NbTaO₅ (Cm), neutral O vacancy (site 2 of 4), 28-atom simulation cell, with respect to the elemental phases by GGA-PBE (remark: doubtful) -> formation energy 5.89 eV
(100) Na₂KAsO₄ surface (I4̄2m), 14.3 Å slab by r²SCAN -> ionization potential 6.55 eV
LaTaO₄ (lanthanum orthotantalate) (C2/c), neutral O vacancy (4-fold site), 24-atom simulation cell, with respect to the elemental phases by GGA-PBEsol -> formation energy 6.01 eV
MoWSe₄ (C2/m), atomically thin sheet, number of layers: 1 by LDA -> ionization potential 5.43 eV
Au₆Cs₄S₅ (P31m), neutral Cs interstitial, 30-atom simulation cell, with respect to the elemental phases by WC (remark: doubtful: it includes the strain energy of another functional's geometry) -> formation energy 0.82 eV
HfTi₂CN₂ (Imm2), neutral Ti-on-Hf antisite, 30-atom simulation cell, with respect to the elemental phases by r²SCAN -> formation energy 0.13 eV
InAl₇P₂As₂Sb₄ (Cm) by PET-OMat-S+D3(BJ) (machine-learned potential) -> formation energy -0.21 eV per atom
Si₄GeC₃ (P4̄3m), substitutional Sb impurity at the Si site, 1 out of 16 by LDA -> density of states within about 0.4 eV of the Fermi level 0.052 states/eV per atom
In4Se3S (Cm), sheet, 1 layer by PET-OMAD-S+D3(BJ) (machine-learned potential) -> formation energy -0.36 eV per atom
WSSe, neutral Se vacancy in a sheet, 36 atoms per supercell by r²SCAN -> calculated widest gap near the Fermi level 1.308 eV, calculated gap between filled and empty levels 1.308 eV
(101̄0) NbSiC₂ surface (P6₃mc), 13.8 Å slab by GGA-PBEsol (remark: doubtful: it includes the strain energy of another functional's geometry) -> surface energy 1.67 J/m²
CsScMoWO8 (P3m1) by RPBE -> formation energy -2.48 eV per atom
BN (boron nitride) (P6̄m2) by PBE0 -> calculated widest gap near the Fermi level 6.405 eV, calculated gap between filled and empty levels 6.405 eV [experiment: optical gap 6.04 eV (deep-UV cryogenic micro-photoluminescence of the exciton)]
BiRuO3 (R3c), (11-20) surface, 11.6 Å film by GGA-PBE -> surface energy 0.82 J/m²
Ge4S3Se5 (C2), (100) surface, 5.1 Å film by GGA-PBE -> electron affinity 4.40 eV
Be₃CS (P3m1), neutral Be vacancy (6-fold site), 35-atom supercell, -1.2% in-plane biaxial strain, (0001)-oriented in the ordered crystal's frame, pure-element reservoirs by rSCAN (remark: doubtful: it includes the strain energy of another functional's geometry) -> formation energy 2.28 eV
Cd6Se5Te (P3m1), neutral Se vacancy (site 2 of 5), 36-atom cell, from the pure elements by optB86b-vdW (remark: doubtful: it includes the strain energy of another functional's geometry) -> formation energy 2.11 eV
(110) zinc-blende cadmium monoxide surface, 10.6 Å slab by HSE -> calculated band gap 1.48 eV [experiment: bulk CdO (Fm-3m): optical gap 2.1 eV (mostly optical values, may exceed electronic gap)]
(001) cubic tantalum(IV) carbide surface, 6.7 Å slab by GGA-PBEsol -> surface energy 1.84 J/m² [experiment: TaC (phase not stated): mean surface energy 1.29 J/m² (1373 K)]
GeSn2SiO8 (P3) by MACE-MPA-0+D3(BJ) (machine-learned potential) (remark: doubtful: the cell and its end members may not have kept one structure) -> energy of mixing from GeSi3O8 and GeSn3O8 in the P3 structure 1.883 meV/atom
NiIr₁₁ (P6̄m2), substitutional Cu impurity at the Ir site (site 5 of 6), doped with 2.27% copper by GGA-PBE -> lattice constant a 2.738 Å, lattice constant c 26.36 Å, mean distance from the doped site to its 12 nearest neighbours 2.726 Å, change in volume per atom -0.309 %
Cd5ZnS6 (P3m1) by HSEsol -> calculated widest gap near the Fermi level 2.135 eV, calculated gap between filled and empty levels 2.135 eV
ScCrC2 (P63/mmc), N substituting for C, 1 in 16 by GGA-PBEsol -> density of states within about 0.4 eV of the Fermi level 0.490 states/eV per atom
Al₄Ni₂NbTi (Pmm2) by GGA-PBE -> calculated band gap 0.00 eV